[r²SCAN+D3(BJ)] Au2GeSe3 (space group No. 36), (100)-plane biaxial strain: +1.5%: CBM effective mass = 0.35 mₑ
[HSE06] TiNiPtCu (space group No. 47), under 6 GPa: computed band gap = 0.00 eV
[LDA (VWN)] Fe5Si (space group P4/mmm): density of states within about 0.2 eV of the Fermi energy = 1.028 states/eV per atom, spin polarization near the Fermi level = -15.64 %, largest local spin magnetic moment μ_spin = 2.470 μB
[LAK] C26H10F2N4S2 (space group No. 2), under 2 GPa: CBM effective mass = 1.05 mₑ
[rVV10] C5H4P2O3Se2 (space group No. 2) (remark: doubtful: the cell isn't fully relaxed): hole eff. mass (directional harmonic avg.) = 1.808 mₑ, G_Hill = 4.77 GPa, modulus of elasticity (Hill average) = 12.84 GPa, ν_VRH = 0.346
[r²SCAN] MgBe3Se4 (space group No. 215): formation energy = -1.00 eV/atom
[PET-OMat-S (machine-learned potential)] Sc3CoCu2 (space group No. 123): bulk modulus = 97 GPa
[PBEsol+DMFT] MnIr2Zn (space group R-3m): largest long-lived d-shell local moment in the paramagnetic state = 3.284 μB, instantaneous d-shell moment (maximum over sites) = 3.508 μB
[PET-OMat-S (machine-learned potential)] Ni2AuSn4 (space group No. 166): formation energy = -0.22 eV/atom
[r²SCAN+rVV10] C12H20CoN2O12 (space group No. 12), under 0.5 GPa (remark: doubtful: it relaxed to a cell whose proportions differ from the given one's by over 8%; without LO-TO splitting): top zone-centre optical mode = 3530 1/cm
[MS-B86bl] Ti4RuRh (space group No. 123), lattice parameters set to Zr4RuRh values: density of states within about 0.2 eV of the Fermi energy = 1.119 states/eV per atom
[PBEsol] anti-ReO3 copper nitride: mean atomic volume = 13.5 Å3/atom [experimental value: volume 13.87 Å³/atom (diffraction)]
[rev-vdW-DF2] orthorhombic iodine: mean atomic volume = 40.1 Å3/atom [experimental value: volume 42.63 Å³/atom (diffraction)]
[r²SCAN+D3(BJ)] C4H6O2Se2 (space group P-1) (remark: doubtful: two programs disagree under rVV10): unit-cell edge length a = 5.517 Å
[PBEsol] Ca7In3O2 (space group Cmmm), at 1.5 GPa: mean atomic volume = 22.4 Å3/atom
[PBEsol] NbNi6Ge6 (space group No. 191): mean atomic volume = 12.8 Å3/atom
[r²SCAN] BaCuAg2In (space group No. 107), +1.5% [001] uniaxial strain: mean atomic volume = 24.4 Å3/atom
[LDA] TaMoWReSe8 (space group No. 25): density of states within about 0.4 eV of the Fermi energy = 0.415 states/eV per atom
[PBEsol] Ru3CuGa4 (space group No. 166), under 8 GPa: density of states within about 0.2 eV of the Fermi energy = 0.254 states/eV per atom
[PBEsol] CaRhCoP2 (space group No. 119), (100)-plane biaxial strain: +1.5%: lattice constant c = 9.692 Å, mass per unit volume = 5.931 g/cm³, ⟨dNN⟩ = 2.435 Å, shortest Ca–neighbor distance in the first coordination shell = 3.000 Å, maximum first-shell bond length around calcium = 3.130 Å, ε⊥ (normal to the (100) plane) = -0.930 %
[PBEsol] AgBi3As2Te2 (space group No. 115): density of states within about 0.2 eV of the Fermi energy = 0.349 states/eV per atom
[PET-OMat-S (machine-learned potential)] Y3TlC (space group No. 221), lattice parameters set to Sc3TlC values: bulk modulus = 168 GPa
[r²SCAN] TiCuAgF8 (space group No. 156), under 16 GPa: computed band gap = 0.00 eV
[r²SCAN] PtFe4Ni3 (space group No. 5): magnetization M = 1.75 Bohr magnetons per atom